Computed values

crystal  symmetry  case  experimental value  theory  calculated band gap Eg [eV]
Ga5AlP3As3  Pm  +3.6% biaxial strain in the (010) plane, other dimensions held  -  PBE0@PBE  1.67
tetragonal perovskite strontium stannate  -  -  SrSnO3 (Pnma): band gap = 4.1 eV  DFT-HSE06  3.12
Sn₂LaKO₆  P4/mmm  -  -  WC  0.91
Ti₂ZnMgO₆  R3  -  -  DFT-PBE  3.14
NbZrPbSnO₆  Imm2  +3% uniaxial strain along [100]  -  optB88-vdW  0.00
K4CdAsP  R3m  -  -  DFT-r2SCAN  1.06
AlGa₂N₃  P3m1  +1.5% biaxial strain in the (0001) plane  AlGa2N3 (alloy, P63mc): band gap = 4.09 eV (film, photoluminescence peak)  HSE06@PBE  3.58
β-quartz silica  -  -  SiO2 (amorphous): band gap = 8.9 eV (approximate)  DFT-PBE  5.65